{"compound": "AlInP2", "space_group": "P3m1, trigonal", "method": "r2SCAN+rVV10", "remark": "doubtful: it includes the strain energy of another functional's geometry", "formation energy [eV atom⁻¹]": -0.50}
{"compound": "L12 Ir3Nb", "method": "PET-OMAD-S (machine-learned potential)", "mean atomic volume [Å³ per atom]": 14.6, "observed": "volume = 14.75 Å³/atom (diffraction)"}
{"compound": "Os", "space_group": "P6_3/mmc, hexagonal", "method": "DFT-PBEsol", "lattice parameter a [Å]": 2.728, "c [Å]": 4.310, "mass per unit volume [g/cm^3]": 22.74, "mean nearest-neighbour distance [Å]": 2.669, "minimum distance from Os to its nearest neighbors [Å]": 2.669, "longest center-to-vertex distance in the Os coordination polyhedron [Å]": 2.728, "observed": "a = 2.73, c = 4.32 Å (hexagonal), density = 22.48 g/cm³ (hcp, 293 K)"}
{"compound": "LaH3", "space_group": "Fm-3m, cubic", "method": "DFT-PBEsol", "average DOS within approximately ±0.2 eV of the Fermi level [states/eV per atom]": 0.036}
{"compound": "half-Heusler FeTaSb", "space_group": "F-43m, cubic", "method": "TPSS", "bulk modulus [GPa]": 187}
{"compound": "LiZnP", "space_group": "F-43m", "method": "DFT-PBEsol", "frequency of the lowest Γ-point optical mode (negative values denote imaginary frequencies) [1/cm]": 236.0, "isotropic average of the lattice thermal conductivity tensor at room temperature [W/m-K]": 10.17}
{"compound": "Hg4TeS3", "space_group": "P-43m, cubic", "method": "PET-OMAD-S (machine-learned potential)", "S-wave velocity of the polycrystalline material [km/s]": 1.347, "Debye temperature from elastic constants [K]": 149.8}
{"compound": "rock-salt SrO", "system": "biaxial ε∥ = -1%, (001) plane", "method": "HSE06@PBE", "computed smallest direct gap [eV]": 5.024, "observed": "SrO (Fm-3m): smallest direct gap = 5.79 eV (at X, at an unstated temperature, by optical measurements, on a single crystal)"}
{"compound": "SrMg2Sb2", "space_group": "P-3m1", "method": "PBEsol+D3(BJ)", "computed smallest direct gap [eV]": 1.526}
{"compound": "wurtzite ZnO", "space_group": "P6_3mc, hexagonal", "system": "at 2 GPa", "method": "DFT-PBEsol", "mean atomic volume [Å³ per atom]": 11.7, "observed": "ZnO (P63mc) at ambient pressure: volume = 11.80 Å³/atom (diffraction)"}
{"compound": "LiBGeO4", "space_group": "I-4, tetragonal", "method": "PET-OMat-S (machine-learned potential)", "mean atomic volume [Å³ per atom]": 10.4, "observed": "volume = 9.99 Å³/atom (diffraction)"}
{"compound": "Ti2CGa", "space_group": "P63/mmc", "system": "on the lattice of Ti2CSn", "method": "DFT (LDA)", "average DOS within approximately ±0.2 eV of the Fermi level [states/eV per atom]": 0.346}
{"compound": "Al2NP", "space_group": "P3m1", "method": "PET-OMAD-S (machine-learned potential)", "C44 [GPa]": 35.27, "Poisson's ratio νH in the Hill approximation": 0.321, "Vickers hardness (empirical model) [GPa]": 6.814, "longitudinal sound speed in the polycrystalline material [km/s]": 7.906, "S-wave velocity of the polycrystalline material [km/s]": 4.056, "Debye temperature from elastic constants [K]": 548.8}
{"compound": "zinc-blende BP", "space_group": "F-43m, cubic", "system": "biaxial ε∥ = -1.2%, (001) plane", "method": "GFN1-xTB (tight binding)", "reciprocal of the direction-averaged inverse hole effective mass [mₑ]": 0.239, "E_strain [meV per atom]": 3.729, "direction-averaged in-plane stress σip (positive for tension) [GPa]": -4.250}
{"compound": "GaInO3 II", "system": "at 6 GPa", "method": "PET-MAD-S 1.6+D3(BJ) (machine-learned potential)", "mean atomic volume [Å³ per atom]": 11.1, "observed": "GaInO3 (P63/mmc) at ambient pressure: volume = 11.42 Å³/atom (diffraction)"}
{"compound": "Ti3ZrN4", "space_group": "P4/mmm, tetragonal", "method": "DFT-r2SCAN", "computed energy gap [eV]": 0.00}
{"compound": "α-Li2O", "method": "DFT-PBEsol", "mean atomic volume [Å³ per atom]": 8.0, "observed": "volume = 8.19 Å³/atom (diffraction)"}
{"compound": "SiC", "space_group": "P3m1, trigonal", "system": "at 7.5 GPa", "method": "GFN1-xTB (tight binding)", "mean atomic volume [Å³ per atom]": 10.9, "observed": "SiC (24-layer polytype, R3m) at ambient pressure: volume = 10.37 Å³/atom (diffraction)"}
{"compound": "hcp Cd", "space_group": "P63/mmc", "system": "+3% shear strain between [0001] and [11-20]", "method": "PBEsol+SOC", "average DOS within approximately ±0.2 eV of the Fermi level [states/eV per atom]": 0.233, "Fermi-surface average of vF [10⁵ m/s]": 12.91}
{"compound": "antifluorite Li2S", "space_group": "Fm-3m, cubic", "system": "applied [110]–[001] shear of +3%", "method": "PET-OMAD-S (machine-learned potential)", "remark": "without LO-TO splitting", "top zone-centre optical mode [1/cm]": 385, "observed": "unstrained Li2S (Fm-3m): highest zone-centre phonon = 373 cm⁻¹ (powder, Raman spectroscopy)"}
{"compound": "L12 Pb3Na", "method": "DFT-PBEsol", "remark": "without LO-TO splitting", "top zone-centre optical mode [1/cm]": 145}
{"compound": "W2Ti", "space_group": "P-3m1, trigonal", "method": "EAM (force field)", "bulk modulus [GPa]": 197}
{"compound": "AlB2N2P", "space_group": "P3m1, trigonal", "system": "biaxial ε∥ = +1.5%, (0001) plane", "method": "DFT-r2SCAN", "(0001) out-of-plane strain [%]": -0.390}
{"compound": "GeSiO4", "space_group": "I-4, tetragonal", "method": "rigid-ion Morse (force field)", "remark": "doubtful", "mean atomic volume [Å³ per atom]": 18.9}